First-principles data

Within PBEsol, magnesite (MgCO3) (R-3c) (at 5 GPa) is found to have a Hill shear modulus of 75.05 GPa, a modulus of elasticity (Hill average) of 190.4 GPa, an elastic stiffness c11 of 296.4 GPa, an elastic stiffness c12 of 94.18 GPa and an elastic stiffness c13 of 80.95 GPa. As measured, MgCO3 (calcite type, R-3c) at ambient pressure has a shear modulus of 67.93 GPa (298 K, Hill average of single-crystal stiffnesses, ultrasonic pulse). As measured, MgCO3 (magnesite, R-3c) at ambient pressure has a Young's modulus of 169.7 GPa, a C11 of 259 GPa (298 K), a C12 of 75.6 GPa and a C13 of 58.8 GPa (298 K).

rutile SnO2 (P4_2/mnm) (ε_biax = -0.75% in the (100) plane) was studied in PET-MAD-S 1.6 (machine-learned potential), where its lowest optical phonon frequency at Γ (imaginary shown as negative) equals 100.2 cm^-1.

Within HSE06, AlGa5P4Sb2 (Pmm2) (ε_biax = -0.75% in the (001) plane) is found to have a longest Ga bond length in the first coordination shell of 2.601 Å and a strain component in the direction normal to (001) of 0.647 %.

SnGe5Si2 (Cmm2) (+4.5% biaxial strain in (001), no Poisson relaxation) was studied in PET-OMat-S (machine-learned potential), where its strain energy equals 37.59 meV per atom and its mean biaxial stress (tension positive) equals 4.953 GPa.

Within HSE06, NbHfC (P3m1) is found to have a calculated energy band gap of 0.00 eV.

Within MS2, ZnCuRhAu (F-43m) is found to have a DOS near EF (about ±0.2 eV) of 0.212 states/eV per atom and a Fermi-surface average of vF of 8.166 10⁵ m/s.

Within AM05+SOC, GaPt2Mg (I4/mmm) is found to have a DOS near EF (about ±0.2 eV) of 0.223 states/eV per atom and a Fermi-surface average of vF of 10.04 10⁵ m/s.

B2 AlCo (Pm-3m) (ε_biax = +3% in the (111) plane) was studied in r2SCAN, where its mean atomic volume equals 11.8 Å³ per atom.

Within LDA, Ga3BaSi (I4mm) is found to have a DOS near EF (about ±0.4 eV) of 0.268 states/eV per atom.

TaIrRhZn (Imm2) was studied in r2SCAN+D3(BJ), where its mean atomic volume equals 14.5 Å³ per atom.

Within AFQMC, B4 MgSe is found to have a cohesion energy of 3.595 eV atom⁻¹. In the lab, MgSe (phase not stated) shows a cohesive energy of 662 kJ/mol, or 3.43 eV per atom (heats of formation).

Within LDA, ZnCu2GeTe2S2 (Fmm2) is found to have a DOS near EF (about ±0.4 eV) of 0.169 states/eV per atom.

Within r2SCAN+SOC, PbSrC4N4S4 (C2) (in the unit cell of BaPbC4N4S4) is found to have a calculated lowest direct bandgap of 2.771 eV.

K4RbCsTe2H2 (I4/mmm) was studied in revTPSS, where its calculated energy band gap equals 2.62 eV.

AlBN2 (Cm) (ε_biax = -0.5% in the (010) plane) was studied in optB88-vdW, where its calculated energy band gap equals 2.37 eV.

PtCs2F4Cl2 (I4/mmm) (+2% [001] uniaxial strain) was studied in r2SCAN, where its static relative permittivity equals 6.1.

CdRbSbBr3Cl3 (P1) was studied in PBEsol (remark: without LO-TO splitting), where its highest phonon wavenumber at q = 0 (without LO–TO splitting) equals 226 cm^-1.

Within SOGGA11, SrK2SiO4 (I-42m) (remark: without LO-TO splitting) is found to have a highest phonon wavenumber at q = 0 (without LO–TO splitting) of 856 cm^-1.

Ag2LiSbS4 (I-4) (uniaxial strain ∥ [110]: +1%, transverse dimensions constant) was studied in DD-r2SCANH, where its calculated energy band gap equals 2.31 eV.

hexagonal GaTe ([11-20], [1-100] shear strain component = +3.6%) was studied in rVV10, where its calculated energy band gap equals 0.00 eV. Experiment gives GaTe (P63/mmc) a smallest direct gap of 1.45 eV (film, optical transmission).

RuSrTeO6 (P312) (at a pressure of 10 GPa) was studied in HSE06, where its a-axis length equals 5.153 Å, its c lattice constant equals 5.047 Å, its calculated density equals 5.898 g cm⁻³, its mean nearest-neighbour (NN) spacing equals 1.974 Å, its min. Sr–1NN distance equals 2.439 Å and its longest Sr bond length in the first coordination shell equals 2.439 Å.

BaCaSe2 (P63/mmc) was studied in HSE12+SOC, where its calculated energy band gap equals 2.86 eV.

Hf2Ge2SeS (P4mm) was studied in r2SCAN, where its calculated density equals 9.367 g cm⁻³, its mean nearest-neighbour (NN) spacing equals 2.696 Å, its mean interatomic distance between selenium and its 5 nearest neighbouring atoms equals 2.775 Å and its mean interatomic distance between sulfur and its 5 nearest neighbouring atoms equals 2.770 Å.

Within HSE06, BaSrHf2O6 (R3) is found to have a calculated lowest direct bandgap of 6.103 eV.